r²SCANh run on LiCu3TiS4 (No. 215), on the r2SCAN structure finished: computed minimum vertical gap between the valence and conduction bands = 2.83 eV
PBEsol run on Ba4Ru3O10 (No. 64) finished: unit-cell edge length a = 5.708 Å, b = 13.175 Å, lattice constant c = 12.967 Å [lab value: a = 5.774 Å (single crystal, 300 K, single-crystal X-ray diffraction, on the paper's own axes)]
rev-vdW-DF2 run on SrCd2Sb2 (No. 164) finished: cell volume per atom = 30 Å^3/atom [lab value: volume 30.04 Å³/atom (diffraction)]
vdW-DF3-opt2 run on TmPt2 (No. 227) (remark: 4f moments left out) finished: net magnetic moment μ = 0.0 μ_B/atom